DFT results

## CoPdNi₂ [R3m, #160], +1.2% (0001) biaxial strain
HISS results
remark: doubtful: the cell isn't fully relaxed
volume per atom: 13.2 Å^3/atom

## CdMgZn3STe4 [Cm]
MACE-MPA-0 (machine-learned potential) results
volume per atom: 29.8 Å^3/atom

## In₂GeBi₂ [C2/m, #12]
PET-OMat-S (machine-learned potential) results
volume per atom: 28.7 Å^3/atom

## CuSiO₃ (copper metasilicate) [Pmma, #51], uniaxially strained by -1.5% along [010]
r²SCAN+D3(BJ) results
remark: not the ground state
volume per atom: 11.2 Å^3/atom
observed: unstrained CuSiO3 (R-3): volume 15.50 Å³/atom (diffraction)

## SrAg₂GeS₄ [I222, #23]
PBEsol results
volume per atom: 21.7 Å^3/atom

## La₂CP₃ [Imm2, #44]
r2SCAN results
volume per atom: 20.7 Å^3/atom

## YHfAg [P2₁/m, #11]
HSE06 results
volume per atom: 23.7 Å^3/atom

## MgNi [P4/mmm, #123]
HSEsol results
volume per atom: 13.3 Å^3/atom